- orthorhombic ordered In0.5Al0.5Sb (space group No. 31): DFT (PBEsol) direction-averaged hole mass m_h (harmonic mean) 0.096 mₑ
- monoclinic ordered In0.25Ga0.25Al0.5N (space group No. 8), +4.5% axial strain in the [001] direction: PBE+D4 volume per atom 12.2 Å3/atom
- trigonal ordered Mg0.5Zn0.5O (space group No. 156), P3m1 ordering, 50% unlike pairs: DFT (r2SCAN) calculated electronic band gap 2.37 eV [lab value: Mg0.5Zn0.5O (alloy, P63mc): band gap 4.5 eV (film)]
- hexagonal K1 P1 Zn1 (space group No. 194), +2% isotropic strain within the (0001) plane: DFT (PBE) volume per atom 25.5 Å3/atom [lab value: unstrained K1 P1 Zn1 (P63/mmc): volume 24.48 Å³/atom (diffraction)]
- monoclinic ordered W0.5Mo0.5S1.75Se0.25 (space group No. 6): DFT (LDA) (remark: doubtful: it includes the strain energy of another functional's geometry) formation energy -1.02 eV atom⁻¹
- cubic N2 Pr1 (space group No. 225), 6 GPa: DFT (PBE) density of states N(E) averaged over approximately E_F ± 0.2 eV 1.391 states/eV per atom
- cubic zirconium(IV) oxide (space group No. 225), 10 GPa: DFT (PBEsol) direction-averaged hole mass m_h (harmonic mean) 0.698 mₑ
- trigonal Ga1 In5 N6 (space group No. 157): PBE0 calculated electronic band gap 1.65 eV
- thortveitite-type YPS: B3LYP calculated direct gap E_g,dir 6.851 eV
- monoclinic Co1 Ir2 Ru3 (space group No. 12), (100)-plane biaxial strain: +1%, cell clamped out of plane: DFT (LDA) magnetization M 0.00 μB/atom
- tetragonal C1 Hf1 N2 Zr2 (space group No. 139): AM05 (remark: doubtful: it includes the strain energy of another functional's geometry) formation energy -1.76 eV atom⁻¹
- rhombohedral Hf1 O4 Sn1 (space group No. 166): GW (G₀W₀@PBE) calculated electronic band gap 3.17 eV
- InGaPSb (space group P3m1): DFT (PBEsol) wavenumber of the lowest-lying optical phonon at the Brillouin zone centre (negative if imaginary) 42.68 cm^-1
- defect chalcopyrite ZnGa2Se4 (space group I-4), +3% biaxial strain in the (001) plane: DFT (PBE) unit-cell edge length a 5.799 Å, unit-cell edge length c 10.75 Å, crystal density 4.784 g/cm^3, average nearest-neighbor distance 2.468 Å, shortest Zn–X distance (X in the first shell) 2.524 Å, longest Zn–neighbour distance in the first coordination sphere 2.524 Å [lab value: unstrained ZnGa2Se4 (defect chalcopyrite, I-4): a = 5.496, c = 10.99 Å (298 K, structure assignment uncertain), density 5.21 g/cm³ (structure type marked uncertain)]
- rhombohedral Cl1 In1 Li1 P1 (space group No. 160), 4 GPa: PBE+D3(BJ) calculated electronic band gap 0.54 eV
- CuZn2GaSe4 (space group R3m): DFT (r2SCAN) density of states N(E) averaged over approximately E_F ± 0.2 eV 0.221 states/eV per atom
- trigonal ordered Hf0.8Zr0.2Se2 (space group No. 164): MACE-MPA-0+D3(BJ) (machine-learned potential) volume per atom 24.0 Å3/atom
- monoclinic ordered Co2Si0.75Ge0.25 (space group No. 6), (001)-plane biaxial strain: +1.5%, cell clamped out of plane: DFT (PBE) magnetization M 0.32 μB/atom
- rutile magnesium difluoride (space group No. 136), +0.8% axial strain in the [110] direction: DFT (r2SCAN) direction-averaged hole mass m_h (harmonic mean) 3.106 mₑ
- cubic ordered Si0.375Ge0.625 (space group No. 215), -0.5% isotropic strain within the (001) plane: GFN1-xTB (tight binding) strain energy 0.382 meV atom⁻¹, mean in-plane stress σ_∥ (positive = tensile) -0.544 GPa
- tetragonal Bi1 Nb1 O6 Sr2 (space group No. 123): DFT (PBEsol) (remark: doubtful: it includes the strain energy of another functional's geometry) formation energy -2.30 eV atom⁻¹
- hexagonal Ni1 Pd1 (space group No. 187): DFT (PBEsol) formation energy 0.10 eV atom⁻¹
- tetragonal Ni2 Ta1 (space group No. 139), 10 GPa: DFT (PBE) density of states N(E) averaged over approximately E_F ± 0.2 eV 0.431 states/eV per atom, ⟨v_F⟩ 4.250 10⁵ m/s
- tetragonal ordered Ge0.75Si0.25 (space group No. 115), -1.5% axial strain in the [100] direction: GFN1-xTB (tight binding) volume per atom 23.6 Å3/atom
- monoclinic ordered Sn0.4375Ge0.1875Si0.375 (space group No. 6), +3% isotropic strain within the (010) plane: DFT (PBEsol) volume per atom 27.4 Å3/atom
- tetragonal Cd4 O4 P1 Y1 (space group No. 123): DFT (r2SCAN) bulk elastic modulus 100 GPa
- hexagonal cadmium(II) telluride (space group No. 186), -0.8% isotropic strain within the (0001) plane: SevenNet-l3i5+D3(BJ) (machine-learned potential) (remark: without LO-TO splitting) highest phonon wavenumber at q = 0 (without LO–TO splitting) 146 cm^-1 [lab value: unstrained CdTe (F-43m): highest zone-centre phonon 141 cm⁻¹ (Raman scattering)]
- rhombohedral bismuth iron oxide: DFT (PBE) (remark: not the ground state) magnetization M 0.78 μB/atom [lab value: BiFeO3 (perovskite): saturation moment per atom 0.01 μB (in a saturating field, 5 K, weak ferromagnetism of canted antiferromagnet, epitaxial film, SQUID magnetometry)]
- VTe2 (vanadium(IV) telluride), two-dimensional structure: WC magnetization M 0.18 μB/atom
- monoclinic SiO2 (silicon(IV) oxide) (space group No. 5), 10 GPa: DFT (PBE) calculated direct gap E_g,dir 5.910 eV [lab value: SiO2 (P42/mnm) at ambient pressure: optical gap 8.75 eV (single crystal, 290 K, optical absorption threshold)]
- HGaO2 (space group P213): HSE06@PBE calculated direct gap E_g,dir 3.975 eV [lab value: HGaO2 (Pnma): band gap 4.9 eV (nanostructure, UV-vis absorption)]
- tetragonal S2 Sc2 Sn1 Te2 (space group No. 119): PET-MAD-S 1.6 (machine-learned potential) volume per atom 26.4 Å3/atom